First-principles data

Compound & Space group & Case & Method & Computed E$_g$ (direct) [eV] & measured \\
\hline
rhombohedral HgZnSeTe & R3m & - & r2SCAN0+D4 & 1.308 & - \\
cubic Cs$_2$SiF$_6$ & Fm$\bar{3}$m & +1% uniaxial strain parallel to [111] & HSE06 & 9.403 & - \\
trigonal MgCdZnO$_3$ & P3m1 & +4.5% uniaxial strain parallel to [0001] & GW (G0W0 from PBE) & 0.954 & - \\
wurtzite AlAs & - & +3% (0001) biaxial strain & GW (G0W0 from PBE) & 1.765 & unstrained AlAs (zincblende, F-43m): smallest direct gap 3.02 eV (300 K) \\
monoclinic Zn$_4$Se$_3$O & Cm & at the lattice parameters of Zn$_4$S$_3$O & GGA-PBEsol & 0.181 & - \\
orthorhombic TlVO$_3$ & Pbcm & - & HSE06 & 4.016 & - \\
monoclinic Sr$_2$ZrSnO$_6$ & C2/m & - & HSE06@PBE & 5.574 & - \\
AgInBr2 & P-3m1 & - & r²SCAN & 2.126 & - \\
defect chalcopyrite ZnGa$_2$S$_4$ & - & +0.5% uniaxial strain parallel to [100] & HSE06@PBE & 3.452 & - \\
SnSe$_2$ & - & atomically thin sheet, at the lattice parameters of SnS$_2$ & r²SCAN & 1.446 & - \\
tetragonal ScAlN$_2$ & P4/mmm & +1% (110) biaxial strain & GGA-PBEsol & 0.624 & - \\
HfSSe & P3m1 & +1% biaxial strain in the (0001) plane & B3PW91 & 2.832 & - \\
MgZnO2 & R-3m & -4.5% biaxial strain in the (0001) plane, other dimensions held & PBE0@PBE & 6.264 & MgZnO2 (alloy, P63mc): band gap 4.5 eV (film) \\
Ge2ZrTiO6 & P4mm & - & r2SCAN0 & 4.979 & - \\
trigonal SnHfSSe$_3$ & P3m1 & - & r2SCAN+rVV10 & 1.251 & - \\
hexagonal ScP & P6$_3$mc & at the lattice parameters of InP & LDA & 1.764 & unstrained ScP (Fm-3m): band gap 1.1 eV (p to d gap) \\